Computed values

With PBEsol, we obtain for Mg2RhAu [P4/mmm, no. 123] a calculated energy band gap of 0.00 eV.

With PET-OMAD-S (machine-learned potential), we obtain for ordered Ta0.5Nb0.5W [Pmmm, no. 47] (lattice parameters set to TaW2Mo values) a frequency of the lowest Γ-point optical mode (negative values denote imaginary frequencies) of 132.8 cm⁻¹.

Calculations on hexagonal niobium diboride with r2SCAN yield an a-axis lattice constant of 3.103 Å, a c lattice constant of 3.320 Å, a volumetric mass density of 6.871 g/cc and an average nearest-neighbor distance ⟨d_NN⟩ of 2.008 Å. In the lab, NbB2 (P6/mmm) shows a = 3.089, c = 3.303 Å (ε, hexagonal) and a density of 6.97 g/cm³ (hexagonal).

Calculations on anti-CdI2-type disilver monofluoride with r2SCAN yield a room-temperature resistivity of 15.3 uOhm cm. Measurements on it find a resistivity of 90.9 μΩ cm (in the basal plane, 295 K, conductivity, along metallic layers).

Calculations on wurtzite zinc monosulfide ((0001) in-plane biaxial strain of +2.25%) with HSE06@PBE yield a calculated minimum vertical band gap of 3.315 eV. In experiments on unstrained ZnS (2H, P63mc), the band gap is 3.91 eV (2 K, gap at Gamma).

With r2SCAN, we obtain for A-type lanthanum sesquioxide an atomic volume of 16.4 Å³ per atom. When La2O3 (Ia-3) is measured, the volume is 18.62 Å³/atom (diffraction).

With MS2, we obtain for KAs4O6I [P6/mmm] an atomic volume of 18.8 Å³ per atom. In the lab, it shows a volume of 18.45 Å³/atom (diffraction).

Calculations on AlCu3 [Pmmm, no. 47] (lattice parameters set to NiCu3 values) with PBE yield a N(E) within ~0.2 eV of E_F of 0.280 states/eV per atom.

Calculations on rock-salt hafnium(III) nitride (P = 5 GPa) with PBEsol yield a total EPC strength λ of 0.696 and an electron mean free path (EMFP) at 300 K of 6.433 nm.

Calculations on aluminium nitride ((0001) in-plane biaxial strain of +2.4%) with r2SCAN+D4 yield an elastic strain energy of 17.07 meV atom⁻¹ and a mean in-plane stress (negative in compression) of 10.83 GPa.

With PBEsol, we obtain for Ta2MoB6 [R-3m, no. 166] a shear sound speed (polycrystalline) of 4.235 km s⁻¹ and a Debye temperature Θ_D from the average sound velocity of 675.0 K.

With LDA, we obtain for TaMo [Pm-3m, no. 221] a N(E) within ~0.4 eV of E_F of 0.645 states/eV per atom and an alloy formation energy referenced to the Im-3m phases of molybdenum and tantalum of -194.3 meV atom⁻¹.

With LDA, we obtain for B1 calcium monotelluride (P = 4 GPa) an atomic volume of 28.0 Å³ per atom. Experimentally, CaTe (Fm-3m) at ambient pressure has a volume of 31.93 Å³/atom (diffraction).

With optB88-vdW, we obtain for CsCl-type MgPd [Pm-3m, no. 221] (remark: doubtful) a ⟨v_F⟩ of 6.365 10⁵ m/s.

Calculations on gallium monoarsenide with PBEsol yield an atomic volume of 22.7 Å³ per atom. In the lab, it shows a volume of 22.59 Å³/atom (diffraction).

With PBEsol, we obtain for B19 MoPt a volumetric mass density of 16.24 g/cc, an average nearest-neighbor distance ⟨d_NN⟩ of 2.718 Å, an a-axis lattice constant of 4.456 Å, a lattice parameter b of 2.718 Å, a c lattice constant of 4.913 Å and an average nearest-neighbor distance at the 12-coordinate Pt site of 2.762 Å. Experimentally, it has a = 4.475, b = 2.729, c = 4.914 Å (on the paper's own axes). Experimentally, MoPt (phase not stated) has a density of 15.7 g/cm³ (approximate).

With PW91, we obtain for kotulskite (PdTe) [P63/mmc] a N(E) within ~0.2 eV of E_F of 0.501 states/eV per atom and a ⟨v_F⟩ of 5.860 10⁵ m/s.

With PBEsol, we obtain for aluminium (uniaxial strain ∥ [001]: +2%) an atomic volume of 16.3 Å³ per atom. In experiments on unstrained Al (Fm-3m), the volume is 16.60 Å³/atom (diffraction).

With PBE, we obtain for yttrium hypocarbide [R-3m, no. 166] (P = 3 GPa) an atomic volume of 22.0 Å³ per atom. Measurements on Y2C (R-3m) at ambient pressure find a volume of 22.71 Å³/atom (diffraction).

With PET-OMAD-S (machine-learned potential), we obtain for fluorite calcium difluoride a polycrystalline longitudinal sound velocity of 6.570 km s⁻¹, a shear sound speed (polycrystalline) of 3.651 km s⁻¹ and a Debye temperature Θ_D from the average sound velocity of 511.4 K. As measured, CaF2 (Fm-3m) has a longitudinal speed of sound of 6.66 km/s (fluorite, polycrystal), a transverse speed of sound of 3760 m/s and a Debye temperature of 470 K (calorimetric, Debye fit near T = 0.3 theta).

With vdW-DF2, we obtain for LiGa [Fd-3m] (-2% biaxial strain in the (001) plane) (remark: without LO-TO splitting) an ω_max(Γ) of 295 cm⁻¹.

With r2SCAN, we obtain for wolfram a N(E) within ~0.4 eV of E_F of 0.417 states/eV per atom, a direction-averaged Drude plasma frequency of 7.519 eV and an orientationally averaged ρλ figure of merit of 8.895 10⁻¹⁶ Ω m². In the lab, it shows a plasma energy of 7 eV (infrared surface-wave interferometry). In the lab, W (Im-3m) shows a product of resistivity and mean free path of 10.1 10⁻¹⁶ Ω m² (film, by Fuchs' model, Fuchs-Sondheimer fit of resistivity against thickness).

Calculations on Ca3GeAs [Pm-3m] with r2SCAN yield a N(E) within ~0.2 eV of E_F of 0.889 states/eV per atom, a G_H of 21.31 GPa, a modulus of elasticity (Hill average) of 53.23 GPa, an elastic stiffness c11 of 85.54 GPa, an elastic stiffness c12 of 10.23 GPa and an elastic stiffness c44 of 14.28 GPa.

With revPBE, we obtain for TaAl2B6 [R-3m] a N(E) within ~0.4 eV of E_F of 0.150 states/eV per atom.